First-principles data

Calculations on WTiNb₂O₈ (Pm) with DFT (PBEsol) yield a minimum first-shell coordination distance d_min of W of 1.952 angstrom and a d_max from W to its first coordination shell of 2.046 angstrom.
With DFT (PBE), we obtain for Si₆CGe₅ (P3m1) a volume per atom of 20 A^3/atom.
With revPBE+D3(BJ), we obtain for Zn₃SSeTe (Cm) (-0.8% uniaxial strain along [010]) a volume per atom of 23 A^3/atom.
With GFN1-xTB (tight binding), we obtain for luzonite-type In₀.₂₅Ga₀.₇₅As (+2.4% biaxial strain in the (001) plane) an elastic strain energy of 6.171 meV per atom and an avg. in-plane stress (+ = tension) of 1.659 GPa.
With DFT (PBEsol), we obtain for rock-salt LaAs (Fm-3m) (-3.6% biaxial strain in the (001) plane, other dimensions held) a computed band-gap energy of 0.0 eV.
Calculations on 1T-PtSe₂ (-3% uniaxial strain along [1-100]) with PBE+D3(BJ) yield a lowest zone-center optical phonon frequency (negative if imaginary) of 155.4 cm⁻¹.
With DFT (PBE), we obtain for MgFeO3 (R-3) (+4.5% biaxial strain in the (0001) plane) a relative change in the (0001) interplanar spacing of -3.294 %.
Calculations on RuNiSi₄ (R3̄m) (at 2 GPa) with rev-vdW-DF2 yield a N(E) within ~0.2 eV of EF of 0.337 states/eV per atom.
With MACE-MPA-0+D3(BJ) (machine-learned potential), we obtain for B₃N₂P (Amm2) (remark: without LO-TO splitting) a highest phonon wavenumber at q = 0 (without LO–TO splitting) of 1555 cm⁻¹.
Calculations on GaAlSb2 (R3m) with PET-MAD-S 1.6 (machine-learned potential) (remark: without LO-TO splitting) yield a highest phonon wavenumber at q = 0 (without LO–TO splitting) of 318 cm⁻¹.
Calculations on ordered Mg₀.₅Zn₀.₅O (C2/c) with r2SCAN meta-GGA yield a volume per atom of 10 A^3/atom.
Calculations on Ba₂SrIrO₆ (Fm3̄m) with LAK (remark: not the ground state; doubtful: it includes the strain energy of another functional's geometry) yield a formation energy of -2.4 eV atom⁻¹.
With DFT (PBE), we obtain for SrMgF4 (P4/mmm) (remark: without LO-TO splitting) a highest phonon wavenumber at q = 0 (without LO–TO splitting) of 412 cm⁻¹.
Calculations on FePtNi₆ (Fm3̄m) with DFT (PBEsol) yield a lowest zone-center optical phonon frequency (negative if imaginary) of 109.8 cm⁻¹.
With DFT (PBEsol), we obtain for YScInN₃ (I4mm) (-2% biaxial strain in the (100) plane) a computed band-gap energy of 0.4 eV.
Calculations on CuGaSeTe (I2₁2₁2₁) (+1% biaxial strain in the (001) plane) with DFT-LDA yield a cell parameter a of 5.774 angstrom, a b of 5.784 angstrom, a unit cell dimension c of 11.25 angstrom, a density of 6.007 g cm⁻³, an average nearest-neighbor distance of 2.432 angstrom and a minimum first-shell coordination distance d_min of Se of 2.384 angstrom.
With PET-OMAD-S (machine-learned potential), we obtain for HfZr2N3 (P-3m1) a stiffness matrix element C44 of 187.1 GPa, a Voigt-Reuss-Hill Poisson ratio ν_VRH of 0.263, a longitudinal acoustic velocity (polycrystalline average) of 6.769 km s⁻¹, an aggregate shear-wave velocity VS of 3.842 km s⁻¹ and a Debye temperature (elastic) of 561.0 K.
With DFT-LDA, we obtain for As (Cmce) (remark: without LO-TO splitting) a highest phonon wavenumber at q = 0 (without LO–TO splitting) of 250 cm⁻¹. In experiments on it, the highest zone-centre phonon is 258 cm⁻¹ (orthorhombic, black phosphorus type, Raman spectroscopy).
Calculations on BN (P6̄m2) with rev-vdW-DF2 yield a formation energy of -1.4 eV atom⁻¹. As measured, BN (hexagonal (graphite-like), P63/mmc) has a formation enthalpy of -254 kJ/mol.
Calculations on Ga₂AlAs₃ (P3m1) (+1.5% biaxial strain in the (0001) plane) with GFN1-xTB (tight binding) yield a lowest zone-center optical phonon frequency (negative if imaginary) of 44.52 cm⁻¹.
Calculations on Na4LiH5 (I4/mmm) with DFT (PBEsol) yield a formation energy of -0.3 eV atom⁻¹.
With DFT (PBEsol), we obtain for ScInN2 (R-3m) (remark: without LO-TO splitting) a highest phonon wavenumber at q = 0 (without LO–TO splitting) of 580 cm⁻¹.
Calculations on WTeMo2O12 (P4) (-2.25% biaxial strain in the (100) plane) with GLLB-SC (remark: doubtful) yield a harmonic mean of the directional hole effective masses of 1.906 m_0.
Calculations on gamma-CuI (F4̄3m) with rSCAN yield a bulk modulus B0 of 43 GPa. In the lab, it shows a bulk modulus of 35.5 GPa.